First-principles data

A (101)-oriented film of La2CaO2 (~12 Å thick, indexed on the ordered crystal's axes) was studied in r2SCAN, where its work function Φ equals 2.13 eV.

The (11-20) surface plane of rhombohedral CaSrBa2 [R3m, No. 160] (film 8.3 angstroms in thickness) was studied in rev-vdW-DF2, where its work function Φ equals 2.34 eV.

The (100) surface plane of monoclinic Sn2NiCu2Au [C2/m, No. 12] (film 6.5 angstroms in thickness) was studied in r2SCAN+rVV10, where its work function Φ equals 4.55 eV.

Within r2SCAN+SOC, the (100) surface of ZrPS [P4/nmm] (7.1 Å film) is found to have a conduction band minimum below the vacuum level of 4.56 eV.

Within r2SCAN-L, monoclinic LiPtCaSr [Cm, No. 8] (remark: doubtful: it includes the strain energy of another functional's geometry) is found to have a formation energy per atom of -0.54 eV per atom.

The (010) surface plane of lithium azide (LiN3) [C2/m, No. 12] (film 6.6 angstroms in thickness) was studied in HISS, where its calculated energy gap equals 6.11 eV.

The point defect F_S (next to 1 Mg, 1 Sc and 2 Ti) in orthorhombic TiScMgS4 [Imma, No. 74] (12.5% F doping) was studied in PBEsol+DMFT, where its maximum PM-phase persistent d-shell moment equals 1.192 μB and its instantaneous d-shell moment (maximum over sites) equals 1.739 μB.

The point defect Vac_Pd⁰ in orthorhombic AgPd2Y5 [Fmmm, No. 69] (32-atom supercell, elemental reference states) was studied in r2SCAN+SOC (remark: doubtful: it includes the strain energy of another functional's geometry), where its formation energy equals 2.61 eV.

Within HSE06, the point defect As_N in hexagonal AlSc3N2 [P6_3/mmc, No. 194] (substitution level 1/16) is found to have a ΔE_sub of 4.11 eV.

Within PBEsol, the (11-20) surface of Co3Cu5 [R-3m] (3.7 Å film) is found to have a work function Φ of 4.54 eV.

The (11-20) surface plane of rhombohedral ZnCaSbH [R-3m, No. 166] (film 6.5 angstroms in thickness) was studied in r2SCAN, where its conduction band minimum below the vacuum level equals 3.42 eV.

As measured, HgPdCs2Cl6 (I4/mmm) has a volume of 30.03 Å³/atom (diffraction). Within r2SCAN, tetragonal HgPdCs2Cl6 [I4/mmm, No. 139] is found to have a mean atomic volume of 30.2 Å³ per atom.

Within MACE-MPA-0 (machine-learned potential), the point defect Ga_Al⁰ in hexagonal AlGaHf4N2 [P-6m2, No. 187] (32-atom supercell, elemental reference states) is found to have a formation energy of -0.14 eV.

Within PBEsol, Ag substituting for Cu (site 1 of 4) in Cu9Sn2Sb [C2/m] (1 in 36) is found to have a ΔE_sub of 0.24 eV.

Within PBEsol, cubic MnCrVSi [F-43m, No. 216] is found to have a mean atomic volume of 11.4 Å³ per atom.

Within LDA, trigonal V3TiC2P2 [P3m1, No. 156] (remark: doubtful: it includes the strain energy of another functional's geometry) is found to have a formation energy per atom of -0.90 eV per atom.

Within EAM (force field), CoNiCuAl [F-43m] is found to have a mean atomic volume of 12.5 Å³ per atom.

The point defect Ni_Co (site 2 of 2) in orthorhombic Co3RuSi8 [Fmmm, No. 69] (substitution level 1/6) was studied in HSE06 (remark: doubtful: it includes the strain energy of another functional's geometry), where its ΔE_sub equals -0.64 eV.

The (11-20) surface plane of rhombohedral PtMg2Sr [R3m, No. 160] (film 6.9 angstroms in thickness) was studied in r2SCAN+SOC, where its work function Φ equals 2.81 eV.

The point defect Se_Br (next to 5 Cs and 1 Rb) in orthorhombic RbCs3Br4 [Cmmm, No. 65] (substitution level 1/16) was studied in PBEsol, where its total magnetic moment per cell equals 1 μB.

The (100) surface plane of tetragonal ZrYGe [P4/nmm, No. 129] (film 12.4 angstroms in thickness) was studied in r2SCAN+SOC, where its near-Fermi-level density of states (DOS, window half-width ≈ 0.2 eV) equals 0.933 states/eV per atom.

The (010) surface plane of monoclinic Sc2Ge2Se5 [Cm, No. 8] (film 8.2 angstroms in thickness) was studied in LDA (remark: doubtful: it includes the strain energy of another functional's geometry), where its E_surf equals 0.48 J/m².

A freestanding sheet of monoclinic NiMnS4 [C2/m, No. 12] (thickness 1 layer) was studied in rVV10, where its magnetization M equals 0.47 μ_B/atom.

The point defect Vac_Sr⁰ in tetragonal Rh2SrP2 [I4/mmm, No. 139] (supercell of 25 atoms) was studied in r2SCAN, where its mean outward relaxation of the nearest neighbours around the defect equals 0.014 Å and its displacement d_max of the most displaced host atom equals 0.171 Å.